With DFT-PBEsol, we obtain for Hf2MoCN2 (space group P3m1) a length of lattice vector a of 3.172 Å, a c-axis length of 7.658 Å, a calculated density of 12.27 g cm⁻³, a mean distance to the closest neighbouring atom of 2.182 Å, a shortest bond length from N to its first coordination sphere of 2.151 Å and a d_max from N to its first coordination shell of 2.312 Å.
Measurements on PbMoO3 (Pm-3m) at ambient pressure find a = 3.999 Å (neutron powder diffraction at room temperature). Calculations on PbMoO3 (space group Pm-3m) (at a pressure of 20 GPa) with DFT-r2SCAN yield a length of lattice vector a of 3.888 Å, a calculated density of 9.919 g cm⁻³, a mean distance to the closest neighbouring atom of 2.105 Å and an average distance from the Pb site to its 12 nearest neighbors of 2.749 Å.
Experiment gives MoP (P-6m2) a bulk modulus of 213 GPa (WC-type hexagonal, powder, 300 K, high-pressure synchrotron XRD). With optB88-vdW, we obtain for WC-type molybdenum phosphide an incompressibility of 212 GPa.
With SCAN, we obtain for NaScO2 (space group I4_1/amd) a calculated Eg (direct) of 4.087 eV.
As measured, unstrained KZnF3 (Pm-3m) has a volume of 13.29 Å³/atom (diffraction). With PET-OMat-S (machine-learned potential), we obtain for cubic perovskite potassium zinc fluoride (-0.75% uniaxial deformation along [001]) a V/N of 14.0 A^3/atom.
Calculations on 1T-titanium ditelluride (space group P-3m1) with PBE+D3(BJ) yield an electronic DOS in a window of about ±0.2 eV centered on the Fermi energy of 0.474 states/eV per atom, a mean Fermi velocity ⟨vF⟩ of 4.586 10⁵ m/s, a ħω_p (directional average) of 3.478 eV, a Drude plasma frequency for light polarized in the basal plane of 3.941 eV, a bulk resistivity × MFP, directional mean of 20.50 10⁻¹⁶ Ω m² and an ab-plane ρ × λ of 15.94 10⁻¹⁶ Ω m².
Calculations on InGa3Te4 (space group P3m1) ((0001) plane strained biaxially by +3%) with DFT (LDA) (remark: doubtful) yield an electronic DOS in a window of about ±0.2 eV centered on the Fermi energy of 0.029 states/eV per atom.
With MACE-MPA-0 (machine-learned potential), we obtain for SnGeSi4 (space group P3m1) (+0.75% uniaxial deformation along [1-100]) an energy difference ΔE with respect to the unstrained lattice of 0.380 meV per atom and a longitudinal stress in uniaxial tension (+) or compression (−) of 0.702 GPa.
Measurements on unstrained MnSnO3 (R-3) find a volume of 12.02 Å³/atom (diffraction). With DFT-PBE, we obtain for ilmenite-type manganese metastannate ((0001) plane strained biaxially by +3%) a V/N of 12.8 A^3/atom.
With DFT-PBE, we obtain for MgZn6O7 (space group C2/m) (+2.4% uniaxial deformation along [010]) a calculated Eg (direct) of 1.391 eV.
Calculations on BaPbHf2O6 (space group P4/mmm) (ε_biax = -3% in the (001) plane, all other strains zero) with DFT-PBE yield a calculated Eg of 3.67 eV.
With SevenNet-l3i5+D3(BJ) (machine-learned potential), we obtain for ScInAlN3 (space group Imm2) (+1.6% uniaxial deformation along [001]) an energy difference ΔE with respect to the unstrained lattice of 2.463 meV per atom and a longitudinal stress in uniaxial tension (+) or compression (−) of 4.508 GPa.
Calculations on LiCo2S2O2 (space group Cm) ((001) plane strained biaxially by +2.4%) with DFT-PBEsol yield a V/N of 11.9 A^3/atom.
With DFT-PBEsol, we obtain for Mg7Li (space group P-6m2) a calculated Eg of 0.00 eV.
Calculations on Hf3GeO8 (space group Cmmm) with DFT-HSE06 yield a calculated Eg of 4.22 eV.
With PET-OMat-S (machine-learned potential), we obtain for NbSi2C2Sn (space group P3m1) a V/N of 15.1 A^3/atom.
In the lab, Ge7Sn (alloy, Fd-3m) shows a band gap of 0.49 eV (film, 4 K, photoluminescence peak). Calculations on Ge7Sn (space group Amm2) with GFN1-xTB (tight binding) yield a calculated Eg of 0.00 eV.
Calculations on MoSeTe (space group P6_3mc) with PBE+D3(BJ) yield a length of lattice vector a of 3.386 Å, a c-axis length of 13.17 Å, a calculated density of 7.683 g cm⁻³, a mean distance to the closest neighbouring atom of 2.596 Å, a shortest bond length from Te to its first coordination sphere of 2.712 Å and a d_max from Te to its first coordination shell of 2.712 Å.
Calculations on half-Heusler HfNiSi with GW (G0W0 from PBE) yield a calculated Eg (direct) of 1.850 eV.
With revTPSS, we obtain for TiN (space group P63/mmc) (on the lattice of ZrN) an electronic DOS in a window of about ±0.2 eV centered on the Fermi energy of 0.474 states/eV per atom.
With HSE06@PBE, we obtain for SnSiO4 (space group P2) (uniaxial [010] strain of +2%, laterally clamped) a calculated Eg of 4.05 eV.
Calculations on cubic CaTiO3 (space group Pm-3m) (+2% biaxial strain in the (001) plane, other dimensions held) with DFT-r2SCAN yield an energy difference ΔE with respect to the unstrained lattice of 12.77 meV per atom and an average of the two in-plane principal stresses (tension taken as positive) of 8.492 GPa.
With DFT (LDA), we obtain for Mo2SSe3 (space group P3m1) a V/N of 18.8 A^3/atom.
With AM05, we obtain for Bi2FeAlO6 (space group C2/m) (at a pressure of 2 GPa) (remark: doubtful) a magnetization M of 0.25 μ_B/atom.